With EAM (force field), we obtain for PtPd3CoCu5 (Pmm2) a volume of 12.9 Å³ per atom.
Calculations on Pd2PtMg (P4/mmm) with r²SCAN yield a volume of 15.2 Å³ per atom.
With r²SCAN, we obtain for Ni4Pd3Fe (I4/mmm) a volume of 12.5 Å³ per atom.
Calculations on CoPtNi3Al3 (P4mm) with MACE-MPA-0 (machine-learned potential) yield a volume of 12.2 Å³ per atom.
Calculations on BeHgZn2Se4 (R3m) (+2% uniaxial strain along [0001]) with PET-OMat-S+D3(BJ) (machine-learned potential) yield a volume of 22.8 Å³ per atom.
With r²SCAN, we obtain for Mn2CaO3 (Immm) a volume of 11.9 Å³ per atom.
Calculations on FeNiGa2 (P4/mmm) with PBEsol yield a volume of 11.7 Å³ per atom.
Calculations on 2H-germanium ((11-20) plane strained biaxially by +4.5%) with PBEsol yield a volume of 24.5 Å³ per atom. In the lab, unstrained Ge (Fd-3m) shows a volume of 22.64 Å³/atom (298 K, diffraction).
With MACE-MPA-0 (machine-learned potential), we obtain for hcp copper (P63/mmc) a volume of 12.0 Å³ per atom. Experiment gives Cu (Fm-3m) a volume of 11.81 Å³/atom (diffraction).
With r2SCAN+D3(BJ), we obtain for TiHfSe2Te2 (P3m1) a volume of 26.2 Å³ per atom.
With PET-OMat-S (machine-learned potential), we obtain for TaTiVC3 (Imm2) a volume of 10.2 Å³ per atom.
Calculations on Mo2V (I4/mmm) with PBEsol yield a volume of 14.5 Å³ per atom.